First-principles data

crystal  space group  theory  remark  result  observed
AgPbPuSe₃  #11  r2SCAN+rVV10  -  E_VBM − E_VBM(opposite spin) 0.58 eV; spin splitting between the conduction band edges 0.68 eV  -
Cu₂GaAlO₄  #164  HSE06 hybrid DFT  -  computed minimum vertical gap between the valence and conduction bands 3.90 eV; computed band gap with SOC 2.88 eV  CuAl0.5Ga0.5O2 (alloy, R-3m): band gap 2.84 eV (optical absorption)
CsZnAsTe3  P21/m  r2SCAN+rVV10  -  average Bader charge of Cs 0.77 e; average Bader charge of Zn 0.56 e; average Bader charge of As 0.29 e; average Bader charge of Te -0.54 e  -
Se  #9  r2SCAN+rVV10  -  energy offset between the first and second valence bands 0.28 eV  -
AlTe  C2/m  r2SCAN+rVV10  -  E_form -0.38 eV atom⁻¹  -
Cs3Ag2PbF9  P-3m1  r2SCAN meta-GGA  -  Pb 6p orbital occupancy per atom 0.7; lead 6p band centre (filled states only, Fermi level at zero) -5.29 eV; F 2p orbital occupancy per atom 5.7; fluorine 2p band centre (filled states only, Fermi level at zero) -3.82 eV  -
Ba₅Sr₂Mg  #26  r2SCAN meta-GGA  -  density of states at the Fermi level 0.91 per eV per atom  -
C₅H₉Br₃O₂  #11  HSE06 hybrid DFT  -  computed minimum vertical gap between the valence and conduction bands 4.35 eV; computed band gap with SOC 4.00 eV  -
RbGaAl₂Cl₈  #148  HSE06 hybrid DFT  -  computed bandgap energy 5.43 eV  -
Ti₃Pt₂Ga₄  #12  r2SCAN meta-GGA  -  Ti 3d partial density of states at the Fermi level per eV per Ti atom 0.73; Pt 5d partial density of states at the Fermi level per eV per Pt atom 0.17; Ga 4s partial density of states at the Fermi level per eV per Ga atom 0.013; Ga 4p partial density of states at the Fermi level per eV per Ga atom 0.094  -
La3Ru2Cu2Ge4  Immm  r2SCAN meta-GGA  -  average Bader charge of La 1.54 e; average Bader charge of Ru -0.63 e; average Bader charge of Cu -0.49 e; average Bader charge of Ge -0.60 e  -
La4YAs5  I4/m  r2SCAN+rVV10  -  density of states at the Fermi level 0.034 per eV per atom  -
Ba₂Zn₂Al₃  #12  r2SCAN meta-GGA  -  wavelength of the reflectance dip 600 nm; reflectance R(λ_dip) 47 %  -
Y₅CoRh₄  #123  r2SCAN meta-GGA  -  distance between the nearest yttrium and cobalt atoms 2.95 angstrom; distance between the nearest yttrium and rhodium atoms 2.95 angstrom  -
La₃Au₂N  #63  r2SCAN meta-GGA  -  imaginary part of the interband dielectric function at 0.5 eV 53; imaginary part of the interband dielectric function at 0.75 eV 38; imaginary part of the interband dielectric function at 1 eV 33; imaginary part of the interband dielectric function at 1.25 eV 26; imaginary part of the interband dielectric function at 1.5 eV 16; imaginary part of the interband dielectric function at 2 eV 8.6  -
Ba₂Au₃In₄Ge  #115  r2SCAN meta-GGA  -  Ba 5d partial density of states at the Fermi level per eV per Ba atom 0.68; Au 5d partial density of states at the Fermi level per eV per Au atom 0.099; In 5s partial density of states at the Fermi level per eV per In atom 0.085; In 5p partial density of states at the Fermi level per eV per In atom 0.59; Ge 4s partial density of states at the Fermi level per eV per Ge atom 0.075; Ge 4p partial density of states at the Fermi level per eV per Ge atom 0.47  -
KZrS2F  P21/m  r2SCAN meta-GGA  -  energy offset between the first and second valence bands 0.07 eV  -
MgV2O4  P-1  r2SCAN+U  -  shear elastic modulus 85.1 GPa; tensile modulus 214 GPa; Poisson's coefficient ν 0.26; mass density 4.29 g/cm^3; inverse volume compressibility 146 GPa; elastic anisotropy (universal index) 0.33  MgV2O4 (spinel, Fd-3m): density 4.246 g/cm³ (X-ray density)
BaAgIn₂  #160  r2SCAN meta-GGA  -  volume-normalised absorption cross-section of a small spherical particle in water over 400–700 nm 17 μm²/μm³; volume-normalised absorption cross-section of a small spherical particle in water over 700–1350 nm 7.6 μm²/μm³  -
RaCo₂N₂  #140  r2SCAN meta-GGA  One compound that might be among its lowest competing phases, RaCoN (structure by analogy, space group Pnma, with 60 atoms in its primitive cell), went uncalculated, so the energy above the hull may be too low  E above hull 22 meV atom⁻¹  -
CaGdPd4In2  P-6m2  r2SCAN meta-GGA  -  magnetization M 0.00 μ_B/atom  -
Sr₂Fe₂O₅  #69  HSE06 hybrid DFT  -  computed bandgap energy 3.12 eV  Sr2Fe2O5 (Ima2): band gap 2.0 eV (film, optical transmission edge)
Mg2Pt5Au  Pbam  r2SCAN meta-GGA  -  Pt 5d partial density of states at the Fermi level per eV per Pt atom 0.88; Au 5d partial density of states at the Fermi level per eV per Au atom 0.32  -
NaBiMgBr₆  #163  r2SCAN+rVV10  -  Vzz(Br) -19.5 ×10²¹ V/m²; asymmetry parameter η of the Br EFG tensor 0.83; Br quadrupolar coupling constant CQ (absolute value) 146 MHz; frequency of the uppermost Br NQR line 80.9 MHz  -